First-principles data

Pt4Ni4GeSi7 [Pm], ε_biax = -1.2% in the (001) plane by SevenNet-0 (machine-learned potential) -> volume 13.9 Å³ per atom
YCu2InO4 [P-3m1] by PBEsol -> volume 14.4 Å³ per atom
Zr2SiN4 [Fd-3m] by PBEsol -> volume 11.7 Å³ per atom
KLi3GeO4 [P-1], ε_biax = -1% in the (001) plane by PBEsol -> volume 11.0 Å³ per atom
InAlBN3 [Cmcm] by rev-vdW-DF2 -> volume 11.1 Å³ per atom
LuAlO3 [R-3c] by r2SCAN -> volume 9.9 Å³ per atom
ordered In0.5Al0.5N [P-6m2] by PET-OMat-S (machine-learned potential) -> volume 12.9 Å³ per atom
Mn5Si3 [P6_3/mcm], [11-20] axis strained uniaxially by -1% by LDA -> volume 10.5 Å³ per atom [measured: unstrained Mn5Si3 (P63/mcm): volume = 12.44 Å³/atom (diffraction)]
Ni3AlBi [P-6m2] by PBE -> volume 15.5 Å³ per atom
Cs2Ni3MnF12 [R-3m] by PBE+U -> volume 15.8 Å³ per atom
Cd2Zn2S3Te [P3m1] by PBE -> volume 25.3 Å³ per atom
Ta2O5 (tantala) [Cmmm] by PBE -> volume 14.1 Å³ per atom [measured: Ta2O5 (Pmmm): volume = 12.73 Å³/atom (diffraction)]